Calculated properties

Experiment gives CaTaNO2 (orthorhombic perovskite, Pnma) a band gap of 2.47 eV (powder, UV-vis diffuse reflectance). At the DD-r2SCANH level, CaTaNO2 (space group P4mm) shows a calculated energy band gap of 4.01 eV. According to PBEsol, tetragonal O3PbTi has a calculated energy band gap of 1.69 eV. At the MN15 level, BGaInP3 (space group P3m1, No. 156) ((0001) biaxial strain, ε = -1%) shows a calculated energy band gap of 2.55 eV. According to HSE06, CaS4Zn3 (space group Amm2, No. 38) has a calculated energy band gap of 3.11 eV. Measurements on unstrained O3SrTi (I4/mcm) find a band gap of 3.2 eV (single crystal, 4.2 K, spectroscopic ellipsometry). According to PBEsol, tetragonal O3SrTi (uniaxially strained by -1% along [100]) has a calculated energy band gap of 1.98 eV. At the evGW0@r2SCAN level, ordered Sc0.5In0.25Al0.25N (space group R3m, No. 160) shows a calculated energy band gap of 2.16 eV. At the HSE06 level, InMgY2 (space group Fm-3m, No. 225) (lattice parameters set to MgSc2In values) shows a calculated energy band gap of 0.00 eV. At the AM05 level, ordered Sn0.125Si0.875 (space group Pmm2, No. 25) (under an applied pressure of 1.5 GPa) shows a calculated energy band gap of 0.17 eV.